DFT results

PBE run on TiMoN [C2, monoclinic] finished: E_f = -0.8 eV per atom
r²SCAN run on Ge4SeTe3 [C2/m] finished: E_f = 0.0 eV per atom
revPBE run on PbSi4Ge5 [Cm, monoclinic] (remark: doubtful: it includes the strain energy of another functional's geometry) finished: E_f = 0.1 eV per atom
PET-OMat-S (machine-learned potential) run on CoNi3GeSi [P3m1, trigonal] finished: E_f = -0.3 eV per atom
r²SCAN run on LaCuO3 [R-3c] finished: E_f = -2.3 eV per atom
revPBE+D3(BJ) run on CsPbI2Br [Pmmm, orthorhombic], initialized in the P21/m phase finished: E_f = -1.6 eV per atom
PBE+D3(BJ) run on CsLuS2O8 [C2/m, monoclinic] finished: E_f = -2.1 eV per atom
PBEsol run on ReRu [Pm-3m] finished: E_f = 0.6 eV per atom
PBEsol run on MnFeTi4O8 [F-43m, cubic] finished: E_f = -2.5 eV per atom
PBEsol run on Pt8Bi2Te [P4/mmm] finished: E_f = 0.0 eV per atom
PBE run on InAsSTe2, sheet (remark: doubtful: it includes the strain energy of another functional's geometry) finished: E_f = 0.0 eV per atom
PBEsol run on Ni3Cu3Sn2 [Pm, monoclinic] (remark: doubtful: it includes the strain energy of another functional's geometry) finished: E_f = -0.1 eV per atom
PBEsol run on Pb2CGe [Cm] finished: E_f = 1.0 eV per atom
AM05 run on TaPbS2 [P6_3/mmc, hexagonal] finished: E_f = -0.9 eV per atom
WC run on Ni4MgGe [P-6m2, hexagonal] finished: E_f = -0.2 eV per atom
LDA run on SrCaPb2O6 [Imm2, orthorhombic] finished: E_f = -2.1 eV per atom
PBEsol run on Ti4ZnSiC2 [P-6m2] finished: E_f = -0.7 eV per atom
PBEsol run on Pb2RuSnO6 [P4/mmm, tetragonal] finished: E_f = -1.2 eV per atom
PBE run on Li4Tl2CSe [R-3m] finished: E_f = 0.0 eV per atom
LDA run on L12 Cu3Au [Pm-3m] (remark: doubtful: it includes the strain energy of another functional's geometry) finished: E_f = 0.0 eV per atom; vs experiment: formation enthalpy = -29 kJ/mol (320 K)
LDA run on CuSbH4 [Cmmm, orthorhombic] finished: E_f = 0.3 eV per atom
r²SCAN run on In2B3As5 [Imm2, orthorhombic] finished: E_f = 0.1 eV per atom
LDA run on InAlTe2 [R-3m] (remark: doubtful: it includes the strain energy of another functional's geometry) finished: E_f = -0.3 eV per atom
PBE run on Ti3V3C4 [P3m1, trigonal] (remark: doubtful: it includes the strain energy of another functional's geometry) finished: E_f = -0.5 eV per atom